Simulation summary

With TM, we obtain for rhombohedral potassium niobate in R3m (+0.75% uniaxial strain along [1-100]) (remark: doubtful: the cells may differ in a second way, such as a distortion that only some of them made, so their differences needn't come from the stated change) a V/N of 13.1 Å^3/atom. Measurements on unstrained KNbO3 (P4mm) find a volume of 12.98 Å³/atom (diffraction).
Calculations on In3AlMg2Y6 in I4mm (on the lattice of Y6Zn2AlIn3) with HISS yield a theoretical bandgap of 0.00 eV.
With HSE06, we obtain for ordered Sn0.25Si0.75 in Cmcm a theoretical minimum direct band gap of 1.019 eV.
With r²SCAN, we obtain for AlGa2NP2 in P3m1 (+1% biaxial strain in the (0001) plane) a theoretical bandgap of 0.00 eV.
With r2SCAN+SOC, we obtain for LaBa3 in Cmmm (remark: doubtful) an average v_F of 2.487 10⁵ m/s.
Calculations on stannite-type HgCu2GeS4 with PET-OMAD-S (machine-learned potential) (remark: without LO-TO splitting) yield a highest optical phonon frequency at Γ of 364 cm^-1.
Calculations on skippenite (Bi2Se2Te) in R-3m (at 1.5 GPa) with r2SCAN+rVV10 yield a theoretical minimum direct band gap of 0.856 eV. Measurements on Bi2Se2Te (alloy, R-3m) at ambient pressure find a band gap of 0.25 eV (ARPES at 10-80 K).
With GGA-PBEsol, we obtain for ordered BeSe0.75S0.25 in Amm2 a lowest zone-center optical phonon frequency (negative if imaginary) of 42.61 cm^-1, a mean electronic dielectric constant ε_∞ of 5.712 and a directionally averaged long-wavelength refractive index of 2.390.
With vdW-DF-cx, we obtain for CrNa2OCl5 in Cm (remark: doubtful: it includes the strain energy of another functional's geometry) a formation energy per atom of -1.59 eV atom⁻¹.
Calculations on ordered InSe0.25S0.75 in Cm (+1% biaxial strain in the (100) plane, other dimensions held) with rVV10 yield a lowest zone-center optical phonon frequency (negative if imaginary) of 42.50 cm^-1.
With GGA-PBEsol, we obtain for In3Nb2HfTi6 in Cmmm (-2.4% biaxial strain in the (001) plane) a lowest zone-center optical phonon frequency (negative if imaginary) of 45.42 cm^-1.
Calculations on Ga2Ru in Fddd (+2% biaxial strain in the (100) plane) with GGA-PBEsol yield a V/N of 14.2 Å^3/atom.
Calculations on CuAu2 in P4/nmm with r²SCAN yield a density of states N(E) averaged over approximately E_F ± 0.2 eV of 0.282 states/eV per atom.
Calculations on ordered Ga0.5Al0.5N in P-4m2 (-0.8% biaxial strain in the (001) plane) with GGA-PBEsol yield an energy difference ΔE with respect to the unstrained lattice of 1.200 meV per atom and a direction-averaged in-plane stress σ_ip (positive for tension) of -2.153 GPa.
Calculations on ZnAgLiSiSe4 in I-4 with HISS+SOC yield a lowest zone-center optical phonon frequency (negative if imaginary) of 54.98 cm^-1.
With mBJ, we obtain for SnS2 (tin disulfide) in Pnnm (on the lattice of PbS2) a theoretical bandgap of 0.99 eV. When unstrained SnS2 (2H) is measured, the band gap is 2.18 eV.